Q: What does WC give for hexagonal close-packed nickel?
A: The net magnetization is 0.63 μ_B/atom.
In experiments on Ni (Fm-3m), the saturation moment per atom is 0.6 μB (bulk value).

Task: estimate the SCAN result for Nb₃C₂ (P6₃/mmc).
Answer: density of states within about 0.2 eV of the Fermi energy 0.599 states/eV per atom

Task: estimate the PW91+SOC result for rock salt rubidium bromide (P = 2 GPa).
Answer: calculated E_g^dir 4.407 eV
In experiments on RbBr (rocksalt, Fm-3m) at ambient pressure, the band gap is 7.4 eV.

Q: What does DFT-r2SCAN give for SnSi₂Ge₃ (Imm2)?
A: The volume per atom is 23.5 Å3/atom.

Q: What does DFT-PBE give for CoCu₂Sn (Pmmn)?
A: The volume per atom is 13.9 Å3/atom.

Q: What does DFT-r2SCAN give for NaBaTiNbO₆ (F-43m)?
A: The lattice parameter along the a axis is 7.943 Å, the density is 5.263 g cm⁻³ and the mean distance to the closest neighbouring atom is 2.145 Å.

Q: What does DFT-r2SCAN give for CdI2-type platinum(IV) selenide (-2.25% equibiaxial strain in (0001))?
A: The calculated band gap is 0.00 eV.
Measurements on PtSe2 (1T, P-3m1) find a band gap of 0.62 eV (film, bilayer, scanning tunneling spectroscopy).

Q: What does DFT-PBEsol give for vacancy-ordered double perovskite cesium hexachlorostannate(IV) (Fm-3m)?
A: The Voigt–Reuss–Hill shear modulus is 6.11 GPa, the polycrystalline Young's modulus (Hill) is 15.48 GPa, the stiffness matrix element C11 is 17.22 GPa, the stiffness matrix element C12 is 7.93 GPa and the stiffness matrix element C44 is 7.34 GPa.

Task: estimate the PBEsol+U result for wolframite-type nickel tungsten oxide.
Answer: maximum spin magnetic moment on a single atom 1.790 μ_B
Measurements on it find an ordered moment of 2.25 μB (single crystal, for Ni, single-crystal neutron diffraction).

Q: What does DFT-PBEsol give for Fe₂Pt₃Co₃ (P4mm) ((001) biaxial strain, ε_∥ = +2.4%, ε_⊥ = 0) (remark: doubtful)?
A: The strain energy E_s is 22.12 meV per atom.

Q: What does vdW-DF-C09 give for NiBr2 (R-3m) (+2.4% biaxial strain in the (0001) plane)?
A: The calculated band gap is 0.48 eV.
In experiments on unstrained NiBr2 (R-3m), the band gap is 3.5 eV (single crystal, 100 K, photoconductivity).

Task: estimate the DFT-PBE result for a two-dimensional structure of HfSnS₄.
Answer: IP 6.61 eV

Task: estimate the DFT-PBE result for CdZrCSe (P3m1) (under uniaxial strain of -1% in the [0001] direction).
Answer: strain energy E_s 0.483 meV per atom and uniaxial stress σ (positive in tension) -0.500 GPa

Q: What does TPSS give for YNbO₄ (yttrium orthoniobate) (P2₁) (-3% equibiaxial strain in (001))?
A: The m_e* is 1.64 m_e.

Q: What does DFT (LDA) give for CrMo3N2 (C2/m)?
A: The ⟨d⟩ from the Cr site to its 3 NNs is 1.969 Å.

Task: estimate the DFT-PBE result for Rb₂Cs₂Se₃S₃ (Cm) (remark: without LO-TO splitting).
Answer: ω_max(Γ) 444 cm^-1